First-principles data

crystal & space group & case & theory & remark & result & experiment \\
\hline
Cs2InAs & Amm2 & - & SCAN+rVV10 & - & directionally averaged hole effective mass (harmonic mean) 1.322 mₑ & - \\
PbSe & R$\bar{3}$m & - & rVV10 & - & atomic volume 32.5 Å³ per atom & PbSe (Fm-3m): volume 28.67 Å³/atom (298 K, diffraction) \\
TaSiAs & P4/nmm & - & DFT (PBEsol) & - & electronic density of states near the Fermi level (within about 0.2 eV) 0.237 states/eV per atom & - \\
LuNbSe$_4$ & P2/c & - & hybrid DFT (HSE06) & - & ΔH$_f$ -1.19 eV atom⁻¹ & - \\
K$_3$GaP$_2$O$_8$ & C2/m & - & r2SCAN+D4 & doubtful: it includes the strain energy of another functional's geometry & ΔH$_f$ -2.47 eV atom⁻¹ & - \\
Pt$_2$AuZn$_3$ & P4/mmm & P = 3 GPa & hybrid DFT (HSE06) & without LO-TO splitting & ω$_{max}$(Γ) 217 cm^-1 & - \\
In$_2$Se$_2$S & Cm & - & rVV10 & doubtful & directionally averaged hole effective mass (harmonic mean) 1.023 mₑ & - \\
LuCuOS & R-3m & - & DFT (r2SCAN) & - & calculated bandgap 1.82 eV & - \\
SbRhF$_6$ & R$\bar{3}$ & - & SevenNet-0 (machine-learned potential) & - & incompressibility 22 GPa & - \\
Zn$_3$V$_2$O$_8$ & P$\bar{1}$ & P = 10 GPa & DFT (PBEsol) & doubtful: the cell isn't fully relaxed; without LO-TO splitting & ω$_{max}$(Γ) 872 cm^-1 & - \\
VSi$_2$ & Fddd & (100) in-plane biaxial strain of -1.5% & DFT (r2SCAN) & - & atomic volume 12.2 Å³ per atom & unstrained VSi2 (P6422): volume 12.82 Å³/atom (diffraction) \\
LuTlSSe & P$\bar{6}$m2 & - & DFT (r2SCAN) & - & mass density 7.700 g/cm³; mean nearest-neighbour distance 2.873 angstrom; lattice parameter along the a axis 3.992 angstrom; unit-cell edge length c 15.32 angstrom; average distance from the Lu site to its 6 nearest neighbors 2.757 angstrom & - \\
TiAsTe & C2/m & - & DFT (PBEsol) & doubtful: it relaxed to a cell whose proportions differ from the given one's by over 8% & calculated bandgap 0.00 eV & - \\
Ga$_2$Te$_3$ & P2$_1$/m & - & vdW-DF & - & ΔH$_f$ -0.29 eV atom⁻¹ & Ga2Te3 (α, F-43m): formation enthalpy -239 kJ/mol \\
Li2GeTe3 & Imm2 & - & DFT (r2SCAN) & - & ΔH$_f$ -0.60 eV atom⁻¹ & - \\
CrCdGaF$_6$ & P312 & - & DD-RSH-CAM & - & calculated bandgap 6.99 eV & - \\
CuAu-ordered CuAlSe$_2$ & - & uniaxially strained by -0.8% along [110] & rVV10 & without LO-TO splitting & ω$_{max}$(Γ) 353 cm^-1 & - \\
TiNb$_2$MoN$_4$ & Pmm2 & - & hybrid DFT (HSE06) & - & electronic density of states near the Fermi level (within about 0.2 eV) 0.107 states/eV per atom & - \\
LiNi$_2$IO$_6$ & R3 & - & DFT (r2SCAN) & - & largest single-site spin moment (m$_{max}$) 1.649 Bohr magnetons & - \\
PtTeF$_2$ & P2$_1$/m & - & rev-vdW-DF2 & - & atomic volume 17.7 Å³ per atom & - \\
PbAl$_2$SnO$_6$ & Amm2 & - & BLYP & - & calculated bandgap 0.91 eV & - \\
NaGaGeSe$_2$S$_2$ & C2 & - & DFT (r2SCAN) & - & directionally averaged hole effective mass (harmonic mean) 0.759 mₑ; highest Γ-point phonon frequency of the simulation cell 386.0 cm^-1; alloy formation enthalpy from the I$\bar{4}$ parent compounds NaGaGeS$_4$ and NaGaGeSe$_4$ -3.137 meV/atom & - \\
Zn4Si & I4/m & - & BLYP & - & electronic density of states near the Fermi level (within about 0.2 eV) 0.352 states/eV per atom & - \\
CaNiCuSi & P6$_3$mc & - & PET-OMat-S (machine-learned potential) & - & lowest zone-centre optic mode frequency (negative when imaginary) 56.50 cm^-1 & - \\